Simulation summary

## CuAl2-type Ta2Ni
DFT-PBE results
unit-cell edge length a: 6.231 Å
c lattice constant: 4.864 Å
density ρ: 14.79 g/cm3
mean nearest-neighbour distance: 2.572 Å
separation of the closest pair of atoms: 2.432 Å
lab value: a = 6.197, c = 4.86 Å (diffraction)

## cinnabar-type cadmium telluride
PET-OMat-S (machine-learned potential) results
formation energy: -0.36 eV per atom
lab value: CdTe (F-43m): formation enthalpy -23.5 kcal/mol (298 K)